| crystal | space group | method | compression modulus [GPa] | experimental value |
|---|---|---|---|---|
| AgIn5V6O24 | P-1 | r2SCAN+U | 80 | - |
| NaTi4SiN3 | Cmcm, no. 63 | r2SCAN | 101 | - |
| KMgSb | P4/nmm, no. 129 | r2SCAN | 25 | - |
| KLuO2 | R-3m, no. 166 | r2SCAN | 96 | - |
| LiTlBa2Mg4W2O8(PO4)4 | C2, no. 5 | r2SCAN | 77 | - |
| Zr5ZnSb2 | Cmcm, no. 63 | r2SCAN+rVV10 | 115 | - |
| Ni2CuP2 | Cmcm, no. 63 | r2SCAN | 145 | - |
| ordered Cd0.5Zn0.5Te | Pna21, no. 33 | r2SCAN+rVV10 | 47 | - |
| Pt4Ag3Au5 | P-62m, no. 189 | r2SCAN | 174 | - |
| Mg4TiGe3As8 | P-4 | r2SCAN | 59 | - |
| Co5PtAu6O12 | P-31m, no. 162 | r2SCAN+U | 157 | - |
| Ra4Bi2RhIrO10 | C2, no. 5 | r2SCAN | 81 | - |
| In2S3 (indium sulfide) | Ia-3, no. 206 | r2SCAN+rVV10 | 72 | In2S3 (I41/amd): bulk modulus = 63 GPa (powder, high-pressure X-ray diffraction) |
| Rb2CaZn2Si2H10 | P-1, no. 2 | r2SCAN | 14 | - |
| LaSiO3 | P21/c, no. 14 | r2SCAN | 35 | - |
| K2NiS2 | Immm, no. 71 | r2SCAN | 40 | - |